First-principles data

crystal & space group & case & theory & computed band-gap energy [eV] & experimental value \\
\hline
RbHS & Cmcm & +2% biaxial strain in the (001) plane, other dimensions held & HSE06 & 4.14 & - \\
LaScO3 & P-6m2 & - & WC & 1.51 & LaScO3 (Pnma): band gap = 6.0 eV (onset of optical conductivity) \\
NaHClBr & Cm, No. 8 & +0.75% biaxial strain parallel to (100) & r2SCAN & 5.24 & - \\
NbV$_{5}$Ir$_{2}$ & P-4m2, No. 115 & - & HSE06 & 0.00 & - \\
Sn2Mg2S3Se & Pmm2 & - & evGW0@r2SCAN & 1.04 & - \\
CsRb$_{2}$MgBr$_{5}$ & Immm, No. 71 & +1.5% (100) biaxial strain, out-of-plane dimension fixed & HSE06 & 4.91 & - \\
Mg2CdHg4S7 & R3m & +0.5% biaxial strain in the (0001) plane & AM05 & 0.37 & - \\
CaCN$_{2}$ & P6$_{3}$/mmc, No. 194 & - & TASK & 5.26 & - \\
YSc2InN4 & Pmmm & - & sX-LDA & 1.46 & - \\
BaCa$_{3}$Al$_{8}$ & P3m1, No. 156 & - & HISS+SOC & 0.00 & - \\
TiVS$_{3}$Se & Cm, No. 8 & - & optB86b-vdW & 0.00 & - \\
InGa$_{2}$AlAs$_{4}$ & Pmm2, No. 25 & -0.8% biaxial strain parallel to (001) & PBEsol & 0.45 & - \\